CoIrNi2Si4 (Pm), +1.2% biaxial strain in the (001) plane | DFT-PBEsol | longest distance from Si to its first shell of neighbours: 2.738 Å | strain normal to the (001) plane: -1.185 %
YSc2N3 (Immm), at 8 GPa | DFT-PBE | longest distance from Y to its first shell of neighbours: 2.357 Å | change in volume: -3.989 %
AuInTe2 (P3m1) | AM05 | density of states within about 0.2 eV of the Fermi level: 0.233 states/eV per atom
Ba2CoMoO6 (Fm-3m), +2% biaxial strain in the (001) plane | SCAN | spin polarisation near the Fermi level: -100 % | largest spin moment on one atom: 2.712 μB; vs lab value: unstrained Ba2CoMoO6 (Fm-3m): ordered moment 2 μB (for Co, 4 K, neutron diffraction)
Ru (Fm-3m) | GFN1-xTB (tight binding) | volume: 14.1 Å³/atom; vs lab value: Ru (P63/mmc): volume 13.55 Å³/atom (diffraction)
Nb3W2 (Fmmm) | PET-OMAD-S (machine-learned potential) | shear modulus (Hill average): 57.46 GPa | Young's modulus (Hill average): 156.9 GPa | Poisson's ratio (Hill average): 0.365 | longitudinal speed of sound in a polycrystal: 4.596 km/s | transverse speed of sound in a polycrystal: 2.117 km/s | elastic Debye temperature: 277.6 K
GeO8Zr3 (Cm) | SevenNet-0 (machine-learned potential) | formation energy: -2.87 eV/atom
Ba3S2Se (P-6m2) | DFT-PBEsol | density: 4.693 g/cm³ | mean distance to the nearest neighbour: 3.179 Å | lattice constant a: 4.447 Å | lattice constant c: 11.47 Å | mean distance from the Ba site to its 6 nearest neighbours: 3.201 Å